Calculated properties

Compound & Space group & System & Functional & Remark & Result & experiment \\
\hline
CuZnBi & - & Se at the Bi position (Se$_{Bi}$) in a sheet, 1 of 8 replaced & r²SCAN & - & ΔE$_{sub}$ -0.7 eV & - \\
CsAuTe2Se & C2/c & (100) surface, 9.7 Å film & HSE & - & surface energy γ 0.3 J/m^2 & - \\
Rb2PdH4 & I4/mmm & - & GGA-PBEsol & - & cell volume per atom 21 Å^3/atom & Rb2PdH4 (P42/mnm): volume 20.60 Å³/atom (diffraction) \\
Cu$_3$Sn(0001) slab & P6$_3$/mmc & film thickness 8.5 Å & GGA-PBEsol & doubtful & work function φ 4.6 eV & - \\
NaMgIrH6 & F-43m & Mn substituting for Ir, 1 in 4 & r²SCAN & - & unit-cell parameter a 6.796 Å; avg. dopant–NN distance (6 neighbors) 1.617 Å; ΔV/V (per-atom volumes) -0.516 % & - \\
Ca3Cu8Ga3 & P-1 & Hf substituting for Ca (15-fold site), 1 in 6 & HISS & - & average DOS within approximately ±0.4 eV of the Fermi level 0.322 states/eV per atom & - \\
V$_2$CrS$_4$Se$_2$ & P3m1 & Br at the Se position (Br$_{Se}$) (site 2 of 2), 1 of 8 replaced & r2SCAN+rVV10 & doubtful: the moment doesn't fit the electron count, so bands are partly filled on this k-mesh & theoretical E$_{LUMO}$ − E$_{HOMO}$ 0.000 eV & - \\
ScNi$_2$Ga & Fm-3m & - & HSE & doubtful: it includes the strain energy of another functional's geometry & ΔH$_f$ -0.6 eV atom⁻¹ & - \\
Ti6CN2O3 & C2/m & (100) surface, 6.4 Å film & HSE12 & doubtful: it includes the strain energy of another functional's geometry & surface energy γ 1.5 J/m^2 & - \\
Y2Pt4Ge3Si & P-4m2 & neutral Ar interstitial, 30-atom cell & HSE12s & - & average DOS within approximately ±0.4 eV of the Fermi level 0.278 states/eV per atom & - \\
Ba2LaTaO6 & R-3 & P substituting for O, 1 in 18 & HSE & doubtful: the run may have ended in a false, metastable or unconverged electronic or spin state & theoretical maximum bandgap in the neighbourhood of the Fermi energy 1.426 eV; theoretical E$_{LUMO}$ − E$_{HOMO}$ 0.000 eV; total spin magnetic moment of the cell 0.500 μ_B; maximum local spin moment 0.264 μ_B & - \\
Ba$_2$In$_2$O$_5$ & C2/c & Ge at the In position (Ge$_{In}$), 1 of 8 replaced & HSE & - & theoretical maximum bandgap in the neighbourhood of the Fermi energy 1.739 eV; theoretical E$_{LUMO}$ − E$_{HOMO}$ 0.000 eV & Ba2In2O5 (Ima2): optical gap 2.94 eV (at an unstated temperature, by diffuse reflectance spectroscopy, on a polycrystal) \\
Cu$_4$ZnCdPb$_2$Te$_8$ & Amm2 & - & MS0 & - & average DOS within approximately ±0.4 eV of the Fermi level 0.329 states/eV per atom & - \\
AgSe$_2$O$_5$ & P-1 & neutral O vacancy defect (Vac$_{O}$) (site 5 of 5), supercell size: 32 atoms & r2SCAN+D3(BJ) & - & total spin magnetic moment of the cell 0.000 μ_B; maximum local spin moment 0.289 μ_B & - \\
LaPtSi$_2$ & Cmcm & - & PET-MAD-S 1.6 (machine-learned potential) & - & bulk modulus B$_0$ 100 GPa & - \\
MgZn$_2$Te$_3$ & Cmc2$_1$ & neutral Zn vacancy defect (Vac$_{Zn}$) (site 1 of 2), 24-atom cell, chemical potentials of the pure elements & GGA-PBEsol & doubtful: it relaxed to a cell whose proportions differ from the given one's by over 8% & energy of formation 2.4 eV & - \\